Calculated properties

MS-PBEl gives Be6S2Se5Zn [R3m, #160] (remark: doubtful: it includes the strain energy of another functional's geometry) a formation energy from the elements of -0.9 eV per atom.
r2SCAN meta-GGA predicts that CdSiP2 [I-42d] (+2% biaxial strain in the (100) plane, other dimensions held) has a static k value of 13.
DFT (PBEsol) predicts that Cd2HgMg2Te5 [R3m, #160] (remark: doubtful) has a mean κ_lat (T = 300 K) of 2.314 W/(m K), a phonon thermal conductivity along the c-axis at room temperature of 1.468 W/(m K) and an orientation-averaged phonon thermal conductivity at room temperature for isotopically pure material of 2.346 W/(m K).
DD-RSH-CAM gives alpha-lithium boron nitride (pressurized to 15 GPa) a calculated bandgap of 5.9 eV.
MACE-MPA-0 (machine-learned potential) predicts that Ba6Se5Te3Zr [Fmm2, #42] has a frequency of the lowest Γ-point optical mode (negative values denote imaginary frequencies) of 38.30 cm⁻¹.
HSE06 hybrid DFT predicts that NbRhZn [I4mm] has a DOS near EF (about ±0.2 eV) of 0.448 states/eV per atom and a Fermi velocity averaged over the Fermi surface of 3.337 10⁵ m/s.
SCAN+rVV10 predicts that H3Nb2TaTe6 [Cm, #8] has an atomic volume of 20 Å3/atom.
HSE06 hybrid DFT predicts that GeNi2SiTi2 [R3m, #160] (lattice fixed to that of Ti2Pt2GeSi) has an average distance from each atom to its closest neighbor of 2.527 Å and an average distance from the Ni site to its 8 nearest neighbors of 2.550 Å.
vdW-DF-cx predicts that Be2Cd2HgSe5 [R3m, #160] has an electron effective mass of 0.08 m0.
BEEF-vdW predicts that thallium(I) iodate [R3m, #160] has an atomic volume of 21 Å3/atom.
HSE06 hybrid DFT gives Mo2SSeTe2 [Pm] (on the lattice of Ti2SSeTe2) a DOS near EF (about ±0.2 eV) of 0.308 states/eV per atom.
rVV10 predicts that S5SeTi2Zr [Cm, #8] (lattice fixed to that of ZrSn2S5Se) has a frequency of the lowest Γ-point optical mode (negative values denote imaginary frequencies) of -94.92 cm⁻¹.
optB88-vdW gives Nb2RuTa [F-43m, #216] a DOS near EF (about ±0.2 eV) of 0.626 states/eV per atom and a Fermi velocity averaged over the Fermi surface of 4.915 10⁵ m/s.
r2SCAN meta-GGA gives MoPd4 [I4/m, #87] a frequency of the lowest Γ-point optical mode (negative values denote imaginary frequencies) of 142.9 cm⁻¹.
DFT-LDA gives BaAuH3 [R3m] an elastic tensor component C33 of 48.99 GPa, an elastic tensor component C44 of 13.95 GPa, a Poisson's ratio (Hill) of 0.268, a longitudinal wave velocity of the polycrystalline aggregate of 2.837 km/s, a polycrystalline transverse sound velocity of 1.597 km/s and a Debye temperature (elastic) of 216.8 K.
HSE06 hybrid DFT predicts that Cs2H4Mg [I4/mmm, #139] ((100) plane strained biaxially by -1.2%) has a calculated minimum direct band gap of 4.245 eV.
vdW-DF-cx predicts that Hf2S2Se4Ta [P3m1, #156] (remark: doubtful: it includes the strain energy of another functional's geometry) has a formation energy from the elements of -1.3 eV per atom.
r2SCAN meta-GGA predicts that BaCdPt4 [F-43m, #216] ((001) plane strained biaxially by +2%) has a calculated bandgap of 0.0 eV.
r2SCAN meta-GGA gives LaTiCu2Ga [I-4m2] a ρ(300 K) of 100 μΩ cm.
HSE12 predicts that Bi2Se2Te [Immm, #71] has a calculated minimum direct band gap of 1.053 eV. Measurements on Bi2Se2Te (alloy, R-3m) find a band gap of 0.25 eV (ARPES at 10-80 K).
DFT (PBEsol) gives Ca2O5Zn3 [R3m, #160] (remark: doubtful) a mean electronic dielectric constant ε∞ of 4.402 and a polarization-averaged long-wavelength refractive index of 2.098.
SOGGA predicts that CoIrRuTa [Pmmm, #47] has an atomic volume of 13 Å3/atom.
DFT (PBEsol) gives Al4AsN2Sb [Pmm2, #25] a DOS near EF (about ±0.4 eV) of 0.190 states/eV per atom.
vdW-DF-C09 gives BaO6PtW [P312, #149] an atomic volume of 15 Å3/atom.